compound, space group, system, theory, volume [Å³ per atom], experimental value
Fe1 O6 Pb2 Zn1, R3, -, PET-OMat-S (machine-learned potential), 13.0, -
Nb8 Ta1 Zr3, R3m, (10-10) plane strained biaxially by +0.5%, PBEsol, 19.2, -
Ni, Im-3m, -, SevenNet-l3i5 (machine-learned potential), 10.9, Ni (Fm-3m): volume 10.94 Å³/atom (diffraction)
Hf3 O8 W1, P-4m2, -, PBEsol, 10.6, -
YSc2GaN4, P1, P1 order with 50% unlike pairs, r2SCAN, 11.9, -
HfPt2S3Se3, P3m1, -, SCAN+rVV10, 21.0, -
Nb1 Sn2, I4/mcm, -, r2SCAN, 22.5, Nb1 Sn2 (Fddd): volume 22.12 Å³/atom (diffraction)
Hf3 Pt1 Sb2 Zr3, P-62m, (11-20) plane strained biaxially by +1%, PBEsol, 21.2, -
C4H4FN3O, P21/c, external pressure of 4 GPa, rVV10, 8.0, "C4H4FN3O (P21/c) at ambient pressure: volume 9.46 Å³/atom (150 K, diffraction)"
Au3 In1, Pmmn, (001) plane strained biaxially by +2.25%, PBEsol, 18.1, unstrained Au3 In1 (Pmmn): volume 17.98 Å³/atom (diffraction)
Al5 As2 N3, I4/mmm, -, PBEsol, 13.0, -
Al2 As1 Ga2 N3, P3m1, -, PBEsol, 13.4, -
Al6 Co1 Cu1, P-6m2, -, r2SCAN, 14.4, -
C22H18N2O2S4, P21/c, external pressure of 2 GPa, LDA, 9.1, "C22H18N2O2S4 (P21/c) at ambient pressure: volume 11.51 Å³/atom (298 K, diffraction)"
LaAuO3, Ama2, -, PBEsol, 14.8, LaAuO3 (Pbcm): volume 15.02 Å³/atom (diffraction)
S2 Se2 Sn7 Te3, R-3m, (0001) plane strained biaxially by -2.4%, PET-OMat-S (machine-learned potential), 28.5, -